First-principles data

We ran DFT-PBEsol on Na2 O6 Sn1 W1 [R3̄] and found that its hole mass (harmonic mean over directions) is 3.040 m_e, its shear modulus (Hill average) is 57.98 GPa, its Young's modulus (Hill average) is 153.2 GPa, its elastic constant C11 is 259.1 GPa and its elastic constant C12 is 88.35 GPa.
We ran DFT-PBEsol on N1 Ta1 [P6₃/mmc] and found that its volume is 10.5 Å³/atom. As measured, it has a volume of 9.89 Å³/atom (diffraction).
When NbTa2O6 [P-3m1] (+2.4% biaxial strain in the (0001) plane, other dimensions held) is calculated with DFT-PBE (remark: without LO-TO splitting), the top optical phonon is 550 cm-1.
When Pb11 Si1 [P1] is calculated with DFT-PBE (remark: doubtful), the density of states within about 0.4 eV of the Fermi level is 0.439 states/eV per atom.
When PdAu7 [Cmmm] (-2% uniaxial strain along [100]) is calculated with EAM (force field), the volume is 16.6 Å³/atom.
We ran SCAN on HfN [Fm-3m] (on the lattice of NbN) and found that its computed band gap is 0.00 eV. When unstrained HfN (Fm-3m) is measured, the band gap is 0 eV (a metal, no gap).
When V3PdZn8 [P4/mmm] is calculated with DFT-r2SCAN (remark: not the ground state), the computed band gap is 0.00 eV.
When Mo2 S8 V1 W1 [P6̄m2] is calculated with DFT (LDA), the net moment is 0.00 μB/atom.